DFT results

According to GGA-PBE, CuZr<sub>3</sub> (No. 221) has a density of states within about 0.2 eV of the Fermi level of 1.267 states/eV per atom and a mean Fermi velocity of 2.833 10⁵ m/s.
According to GGA-PBEsol, CoRhAs (No. 62) (uniaxially strained by +3.6% along [010]) has a net magnetic moment of 0.11 μB per atom.
According to GGA-PBE, Sn3Bi2 (P-3m1) has a lowest optical phonon at the zone centre (negative if imaginary) of 35.39 cm⁻¹.
At the MACE-MPA-0 (machine-learned potential) level, titanium(IV) oxide-II (No. 60) (biaxial ε<sub>∥</sub> = -0.75%, (100) plane) shows a volume of 10.5 Å³ per atom. As measured, unstrained TiO2 (P42/mnm) has a volume of 10.41 Å³/atom (diffraction).